DFT (PBEsol) predicts that a neutral bromine-site vacancy in orthorhombic RbO4Br in Pnma, #62 (48-site supercell) (remark: doubtful) has a calculated largest energy gap near the Fermi level of 1.634 eV.
DFT (PBEsol) gives NiMoF6 in R-3 (remark: doubtful) a calculated largest energy gap near the Fermi level of 0.448 eV.
DFT (r2SCAN) gives a neutral sodium-site vacancy in tetragonal RbNaMg2P2 in P4mm, #99 (24-site supercell) a calculated largest energy gap near the Fermi level of 1.749 eV and a calculated occupied-unoccupied gap of 0.000 eV.
mBEEF predicts that a gallium dopant on an indium site (site 2 of 2) in triclinic InAl2As3 in P1, #1 (site fraction 1/4) has a calculated largest energy gap near the Fermi level of 1.481 eV and a calculated occupied-unoccupied gap of 1.481 eV.
DFT (r2SCAN) gives monoclinic MgTiTa2O8 in C2, #5 a calculated largest energy gap near the Fermi level of 3.433 eV and a calculated occupied-unoccupied gap of 3.433 eV.
hybrid DFT (HSE06) predicts that R-Nb2O5 has a calculated largest energy gap near the Fermi level of 3.856 eV and a calculated occupied-unoccupied gap of 3.856 eV. Experiment gives Nb2O5 (phase not stated) a band gap of 3.4 eV (approximate).
hybrid DFT (HSE06) gives hexagonal KSrSb in P63/mmc, #194 (remark: doubtful: the step to a band edge, which was taken from another method's bands, may not hold here) a calculated largest energy gap near the Fermi level of 0.977 eV and a calculated occupied-unoccupied gap of 0.977 eV.
hybrid DFT (HSE06) predicts that In substituting for B in BaBiBS4 in P-1 (1 in 6) has a calculated largest energy gap near the Fermi level of 2.520 eV and a calculated occupied-unoccupied gap of 2.520 eV. In the lab, undoped BaBiBS4 (C2/m) shows a band gap of 2.34 eV (experimental value quoted from Geng et al.).